| Crystal | Space group | Case | Method | Remark | Result | measured |
|---|---|---|---|---|---|---|
| Mg2ScAu2Ga2 | R-3m | - | DFT (PBEsol) | - | near-Fermi-level density of states (DOS, window half-width ≈ 0.2 eV) 0.316 states/eV per atom | - |
| orthorhombic Ti5In | Cmmm | uniaxial strain ∥ [010]: +1.5% | DFT (PBEsol) | - | atomic volume 17.2 Å³ per atom | - |
| cubic BaTiO3 | Pm-3m | constrained to the BaTaO3 lattice | WC | - | Poisson's ratio (Hill) 0.204; polycrystalline longitudinal sound velocity 6.861 km s⁻¹; isotropic aggregate V_S 4.183 km s⁻¹; Θ_D (elastic) 576.9 K | unstrained BaTiO3 (P4mm): Poisson's ratio 0.31 (ceramic, density 5.5 g/cm3), longitudinal speed of sound 5.5 km/s, transverse speed of sound 2.9 km/s |
| triclinic C4H20Cl6Ir2O6 | P-1 | (001) in-plane biaxial strain of -1.6% | r2SCAN+D3(BJ) | - | maximum first-shell bond length around hydrogen 1.089 angstrom; strain perpendicular to the (001) plane 1.629 % | - |
| orthorhombic InS | Pnnm | uniaxial strain ∥ [001]: +0.5% | TASK | - | orientationally averaged effective hole mass (harmonic average) 0.788 m_e | - |
| Zr3Ni4Ge2Si2 | Immm | - | DFT (PBEsol) | - | formation energy per atom -0.91 eV/atom | - |
| PdRuSi2 | P4mm | - | MACE-MPA-0 (machine-learned potential) | - | elastic stiffness constant C11 174.7 GPa; elastic stiffness constant C12 178.0 GPa; elastic stiffness constant C13 120.3 GPa; elastic stiffness constant C33 322.4 GPa; elastic stiffness constant C44 89.04 GPa | - |
| monoclinic In6N2P3Sb | Pm | - | PET-OMat-S (machine-learned potential) | without LO-TO splitting | highest phonon wavenumber at q = 0 (without LO–TO splitting) 468 cm-1 | - |
| monoclinic SrY2Se4 | P2/m | - | DFT (PBEsol) | - | atomic volume 29.2 Å³ per atom | - |
| Ti2CN | P-3m1 | - | DFT-LDA | - | near-Fermi-level density of states (DOS, window half-width ≈ 0.4 eV) 0.332 states/eV per atom | - |
| hexagonal InGaO3 | P63/mmc | - | HSE06 hybrid DFT | - | atomic volume 11.5 Å³ per atom | volume 11.42 Å³/atom (diffraction) |
| SnO | Pca21 | +1.5% uniaxial strain along [100] | r2SCAN+rVV10 | - | theoretical band gap 1.84 eV | unstrained SnO (P4/nmm): band gap 0.7 eV (indirect, optical absorption) |
| tetragonal MnNiS2 | P-4m2 | - | r2SCAN meta-GGA | doubtful: it includes the strain energy of another functional's geometry | formation energy per atom -0.47 eV/atom | - |
| Ge2Si | I4/mmm | started as MoSi2 type | AM05 | - | atomic volume 17.1 Å³ per atom | - |
| tetragonal Pd4InSn2Sb | I4/mmm | constrained to the Au4InSn2Sb lattice | HSE06 hybrid DFT | doubtful | near-Fermi-level density of states (DOS, window half-width ≈ 0.2 eV) 0.545 states/eV per atom | - |
| PbHfS3 | R3c | - | HSE06 hybrid DFT | - | theoretical lowest direct band-gap energy E_dir 2.109 eV; orientationally averaged effective hole mass (harmonic average) 0.649 m_e | - |